With r²SCAN+rVV10, we obtain for HNO3Si2 (P2_1) a volume of 11.5 Å³/atom.
Calculations on AlFe5GeSi3 (R3m) with r2SCAN yield a formation energy of -0.16 eV/atom.
With HSE06, we obtain for CaSc2O4 (calcium scandate) (Pnma) a volume of 11.7 Å³/atom. Experiment gives it a volume of 11.80 Å³/atom (diffraction).
With r2SCAN, we obtain for CuGeIn2O6 (Ibca) a net magnetic moment of 0.00 μB/atom.
Calculations on GaSi (P-1) with r2SCAN yield a volume of 19.8 Å³/atom.
Calculations on ScMnAl8 (Amm2) with r2SCAN (remark: the magnetic order is undecided) yield a net magnetic moment of 0.00 μB/atom.
With diffusion Monte Carlo on cohesion (with LDA's fixed nodes, against r²SCAN), we obtain for calcite-type scandium borate a correction by diffusion Monte Carlo to the cohesive energy of -0.03 eV per atom.
With r2SCAN, we obtain for Cd6BeCoCr16S32 (P3m1) a shear modulus of 37 GPa and a Young's modulus of 98 GPa.
With r2SCAN, we obtain for Ba4CeIr2O12 (R-3m) a volume of 14.8 Å³/atom.
Calculations on LiMn2O3 (C2/m) with r²SCAN+U yield a net magnetic moment of 0.00 μB/atom.
Calculations on L12 Co3Ta (Pm-3m) (double counting: fixed, bands: r2scan, kelvin: 600) with r²SCAN+DMFT at 600 K with a fixed double counting, paramagnetic yield a paramagnet's gap by DMFT of 0.0 eV, a mass enhancement by DMFT of 1.40, an electronic heat capacity coefficient γ by DMFT, per formula unit of 8.7 mJ/(mol K²), a lasting local moment by DMFT of 0.20 μB and a largest instantaneous local moment along one axis by DMFT of 1.40 μB.
With r²SCAN+U, we obtain for Mg2NiO3 (P-3m1) a density of 4.65 g/cm³ and an energy above competing phases of 12 meV/atom.
With r²SCAN+U, we obtain for BaLaV2O6 (I-4m2) a formation energy of -3.06 eV/atom.
Calculations on Si2Te (Cmcm) with r²SCAN+rVV10 yield a density of 3.93 g/cm³, an energy above competing phases of 53 meV/atom, a cohesive energy of 4.05 eV/atom and a states at Fermi level of 0.08 per eV per atom.
With r2SCAN, we obtain for Co4FeY (F-43m) a largest atomic moment of 3.22 μB, a magnetisation of 1.30 T, a size of the spin polarisation at Fermi level of 77 % and a lead of parallel spins over the best other order of 157 meV per magnetic atom.
Calculations on Mg3(BO3)2 (Pnnm) with r2SCAN yield a bulk modulus of 136 GPa.